Compound, Symmetry, Case, expt., Functional, Remark, Result
Ti-Li-Al compound Ti2LiAl3, "Cmmm, No. 65", -, -, PET-OMat-S (machine-learned potential), -, wavenumber of the lowest-lying optical phonon at the Brillouin zone centre (negative if imaginary) 183.0 cm^-1
CsInRuH6 (cesium indium ruthenium hydride), "P312, No. 149", -, -, DD-PBE0, -, theoretical direct band gap 4.000 eV
NiAs-type ScTe, -, -, -, PBEsol, -, average volume per atom 24.5 Å^3/atom
KIrS2 (potassium iridium sulfide), "P-3m1, No. 164", -, -, TM, -, E_form -0.76 eV per atom
Au-Cu-In compound AuCuIn4, "P4/mmm, No. 123", -, -, HSE06, -, bulk elastic modulus 65 GPa
NaScS2 (sodium scandium sulfide), "P-3m1, No. 164", -, -, PET-OMat-S (machine-learned potential), -, shear modulus (VRH average) 30.34 GPa; Young's modulus (Voigt–Reuss–Hill average) 75.93 GPa; single-crystal elastic constant C11 108.5 GPa; single-crystal elastic constant C12 34.11 GPa; single-crystal elastic constant C13 19.31 GPa; single-crystal elastic constant C33 98.06 GPa
Li6SbAs, P4/nmm, 2 + 2 superlattice, -, PBEsol, -, crystal density 3.173 g/cm³; mean nearest-neighbor separation 2.703 Å; a-axis length 4.452 Å; cell length c 12.59 Å; Sb–neighbour distance averaged over the 8 closest atoms 2.783 Å; As–neighbour distance averaged over the 8 closest atoms 2.671 Å
Na2CaGeCl6, R3, at 1 GPa, -, HSEsol, -, theoretical direct band gap 4.993 eV
CuAlCOCl4, "P-1, No. 2", -, "volume = 24.41 Å³/atom (298 K, diffraction)", r2SCAN+D3(BJ), -, average volume per atom 22.9 Å^3/atom
BaFe2C2 (barium iron carbide), "I4/mmm, No. 139", "+3% (001) biaxial strain, out-of-plane dimension fixed", -, PBEsol, -, density of states N(E) averaged over approximately EF ± 0.2 eV 0.529 states/eV per atom; strain energy 29.36 meV per atom; avg. in-plane stress (+ = tension) 11.02 GPa
NbMo2, P4/mmm, -, -, r²SCAN, -, electron-phonon resistivity at 300 K 4.9 μΩ·cm
In2GaP2As, "P3m1, No. 156", -, -, vdW-DF-C09, -, average volume per atom 25.2 Å^3/atom
AgMn2TlTe4 (silver manganese thallium telluride), "I-42m, No. 121", -, -, PBEsol, -, average volume per atom 31.2 Å^3/atom
LaCuSi3 (lanthanum copper silicide), "I4mm, No. 107", -, -, r²SCAN, without LO-TO splitting, top zone-centre optical mode 352 cm^-1
PbB2GeO6, "R-3, No. 148", -, -, r2SCAN+rVV10, -, E_form -2.16 eV per atom
CdPtSn2O6, Cmmm, -0.75% uniaxial strain along [001], -, TM, -, density of states N(E) averaged over approximately EF ± 0.2 eV 0.076 states/eV per atom; strain energy 0.591 meV per atom; tension-positive uniaxial stress -1.609 GPa
Fe6Sn3SiGe2, Immm, -, -, WC, -, density of states N(E) averaged over approximately EF ± 0.4 eV 0.762 states/eV per atom
ordered Cs0.5K0.25Rb0.25CaSb, "I4mm, No. 107", -, -, LDA, -, average volume per atom 38.6 Å^3/atom
Ir-Pt compound IrPt4, "I4/m, No. 87", uniaxial [110] strain of -1%, -, MACE-MPA-0 (machine-learned potential), -, average volume per atom 15.3 Å^3/atom
ordered Hg0.5Mg0.5S0.75Se0.25, "Pmm2, No. 25", -, -, HSE06, without LO-TO splitting, top zone-centre optical mode 363 cm^-1
Hf2Ge (hafnium germanide), "I4/mcm, No. 140", biaxially strained by -2% in the (001) plane, "unstrained Hf2Ge (I4/mcm): band gap = 0 eV (metallic, no gap)", HSE06, -, theoretical band-gap energy 0.00 eV
CaSrAgGa, F-43m, -, -, PBEsol, -, theoretical band-gap energy 0.00 eV
B2 RuAl, -, biaxially strained by +1.5% in the (110) plane, -, HSE06, -, density of states N(E) averaged over approximately EF ± 0.2 eV 0.636 states/eV per atom; ⟨vF⟩ 6.624 10⁵ m/s; strain energy 7.692 meV per atom; avg. in-plane stress (+ = tension) 6.012 GPa
M-LiTa3O8, -, -, -, PBEsol, -, ε(0) 28.0